Simulation summary

CaCo<sub>2</sub>NiO<sub>6</sub> (space group C2/m, No. 12) was studied in HSE06, where its calculated smallest valence-to-conduction band separation at the same k-point equals 2.84 eV.
CaNb<sub>2</sub>O<sub>4</sub> (space group Pbcm, No. 57) was studied in HSE06, where its calculated smallest valence-to-conduction band separation at the same k-point equals 2.40 eV, its calculated SOC-corrected band gap equals 2.14 eV, its D<sub>calc</sub> equals 5.52 g/cm³ and its E<sub>hull</sub> (compound itself excluded from the hull) equals 18 meV per atom.
BONH2 (space group P21/c) was studied in HSE06+D3, where its calculated smallest valence-to-conduction band separation at the same k-point equals 6.48 eV and its D<sub>calc</sub> equals 1.71 g/cm³.
CsZnAlAs2 (space group I-4m2) was studied in HSE06, where its calculated smallest valence-to-conduction band separation at the same k-point equals 1.23 eV.
Within HSE06, GaGeSe (space group P-3m1, No. 164) is found to have a calculated smallest valence-to-conduction band separation at the same k-point of 0.76 eV and a calculated SOC-corrected band gap of 0.66 eV.
Ga3AlSb2As2 (space group P-4m2) was studied in HSE06, where its calculated smallest valence-to-conduction band separation at the same k-point equals 0.99 eV.
CF<sub>2</sub>Sc<sub>2</sub> (space group C2/m, No. 12) was studied in HSE06, where its calculated smallest valence-to-conduction band separation at the same k-point equals 2.26 eV.
La<sub>3</sub>NO<sub>5</sub>Th (space group P-3m1, No. 164) was studied in HSE06, where its calculated smallest valence-to-conduction band separation at the same k-point equals 4.01 eV, its calculated SOC-corrected band gap equals 3.86 eV, its D<sub>calc</sub> equals 7.57 g/cm³ and its E<sub>hull</sub> (compound itself excluded from the hull) equals 57 meV per atom.
Within HSE06, PbThMo10Re2Se6S10 (space group P-1) is found to have a calculated smallest valence-to-conduction band separation at the same k-point of 1.62 eV.
Within r²SCAN, Ba<sub>5</sub>Ga<sub>2</sub>H<sub>2</sub>Li<sub>2</sub>P<sub>4</sub>S<sub>2</sub> (space group Imm2, No. 44) is found to have a calculated smallest valence-to-conduction band separation at the same k-point of 1.11 eV.
As measured, AgAlSe2 (I-42d) has a band gap of 2.7 eV (powder, diffuse reflectance). chalcopyrite silver aluminium diselenide was studied in HSE06, where its calculated smallest valence-to-conduction band separation at the same k-point equals 2.34 eV.
GeOsS (space group P2<sub>1</sub>2<sub>1</sub>2<sub>1</sub>, No. 19) was studied in r2SCAN+rVV10, where its calculated smallest valence-to-conduction band separation at the same k-point equals 1.29 eV.
Within r2SCAN+rVV10, Br<sub>5</sub>Ge<sub>2</sub>Na (space group C2, No. 5) is found to have a calculated smallest valence-to-conduction band separation at the same k-point of 2.47 eV.
In the lab, ZnGeN2 (Pna21) shows a band gap of 3.2 eV and a band gap of 3.2 eV (powder, diffuse reflectance at room temperature). Within HSE06, zinc germanium dinitride (space group I-42d, No. 122) is found to have a calculated smallest valence-to-conduction band separation at the same k-point of 2.96 eV and a calculated SOC-corrected band gap of 2.96 eV.
Cs2TlCuSnTe4 (space group P212121) was studied in HSE06, where its calculated smallest valence-to-conduction band separation at the same k-point equals 1.49 eV and its calculated SOC-corrected band gap equals 1.24 eV.
Within HSE06, Bi<sub>2</sub>F<sub>9</sub>O<sub>6</sub>Y<sub>5</sub> (space group C2, No. 5) is found to have a calculated smallest valence-to-conduction band separation at the same k-point of 4.95 eV.
Al<sub>2</sub>BeS<sub>4</sub> (space group Pnma, No. 62) was studied in HSE06, where its calculated smallest valence-to-conduction band separation at the same k-point equals 3.67 eV.
YMg3Al5C6 (space group Cm) was studied in r2SCANh, where its calculated smallest valence-to-conduction band separation at the same k-point equals 2.32 eV and its D<sub>calc</sub> equals 3.36 g/cm³.
Within HSE06, Bi<sub>2</sub>Cs<sub>4</sub>PbTe<sub>2</sub>Zn (space group Pccm, No. 49) is found to have a calculated smallest valence-to-conduction band separation at the same k-point of 0.74 eV, a calculated SOC-corrected band gap of 0.32 eV, a D<sub>calc</sub> of 5.11 g/cm³ and an E<sub>hull</sub> (compound itself excluded from the hull) of 61 meV per atom.
P<sub>2</sub>S<sub>6</sub>Sn (space group R3, No. 146) was studied in r2SCAN+rVV10, where its calculated smallest valence-to-conduction band separation at the same k-point equals 1.73 eV.
Within HSE06, Be<sub>6</sub>SnTe<sub>8</sub> (space group P-42m, No. 111) is found to have a calculated smallest valence-to-conduction band separation at the same k-point of 0.95 eV.
Cu2GeO3 (space group P-1) was studied in r²SCAN, where its calculated smallest valence-to-conduction band separation at the same k-point equals 1.12 eV.
Within r²SCAN, BaISi (space group I-4, No. 82) is found to have a calculated smallest valence-to-conduction band separation at the same k-point of 1.02 eV.
Sr4SnBi4 (space group P-43n) was studied in HSE06, where its calculated smallest valence-to-conduction band separation at the same k-point equals 0.52 eV.